First-principles data

Within SevenNet-0+D3(BJ) (machine-learned potential), Al2 Ga1 Lu1 O6 (space group C2/m, #12) is found to have an average volume per atom of 11 A^3/atom. Within PBE, O1 Ti1 (space group P4₂/mmc, #131) (at 10 GPa) is found to have an average v_F of 2.140 10⁵ m/s. Within LDA, 1T-SnS₂ (-2.4% biaxial strain in the (0001) plane) is found to have an elastic strain energy of 12.77 meV atom⁻¹ and an average in-plane stress (tensile positive) of -4.073 GPa. Within MACE-MPA-0 (machine-learned potential), Ag4 Ni1 Pd1 Sn2 (space group P-4m2, #115) (remark: doubtful: it relaxed to a cell whose proportions differ from the given one's by over 8%) is found to have an average volume per atom of 18 A^3/atom. dhcp Al was studied in PBE, where its D(E) averaged from about 0.2 eV below to about 0.2 eV above E_F equals 0.414 states/eV per atom and its ΔE vs. FCC equals 13.67 meV atom⁻¹. Mg1 O3 Sn1 (space group I4/mcm, #140) (on the lattice of MgTiO3) was studied in PBE, where its calculated VBM–CBM gap equals 2.3 eV. Measurements on Mg1 O3 Sn1 (phase not stated) find an optical gap of 3.38 eV (film, direct allowed, spray-deposited from 1:1 Mg:Sn solution, annealed at 500 C, Tauc plot). Co1 Mn1 Ni2 (space group P2/m, #10) was studied in PBEsol, where its average volume per atom equals 11 A^3/atom. Al1 B4 Ga1 V4 (space group Cmmm, #65) was studied in MACE-MPA-0 (machine-learned potential), where its bulk modulus B_0 equals 238 GPa. Within vdW-DF2, Al1 B1 C2 In2 (space group P-6m2, #187) (at 2 GPa) is found to have a D(E) averaged from about 0.2 eV below to about 0.2 eV above E_F of 0.272 states/eV per atom. ordered Si₂.₅Ge₀.₅C₂ (space group R3m, #160) was studied in PBEsol, where its average volume per atom equals 12 A^3/atom. Within PBE, Na2 Te2 Zn1 (space group P2₁/c, #14) is found to have an electron band mass of 0.17 m₀. Within GLLB-SC, Ge2 N8 Si3 Sn1 (space group Pm, #6) (+3.6% biaxial strain in the (001) plane, other dimensions held) (remark: doubtful) is found to have a hole effective mass m_h* harmonically averaged over directions of 1.674 m₀. Within LDA, Al1 Si3 Ti4 (space group Pm, #6) (-1.6% biaxial strain in the (010) plane) is found to have a calculated VBM–CBM gap of 0.0 eV. Within PBEsol, BaPbZr2O6 (space group Pmm2) is found to have an enthalpy of formation of -3.0 eV/atom. inverse spinel Zn₂SnO₄ (space group Imma, #74) was studied in GLLB-SC (remark: doubtful), where its hole effective mass m_h* harmonically averaged over directions equals 2.117 m₀. CrB4 (space group Pnnm) was studied in revTPSS, where its average volume per atom equals 7 A^3/atom. As measured, CrB4 (Immm) has a volume of 7.45 Å³/atom (diffraction).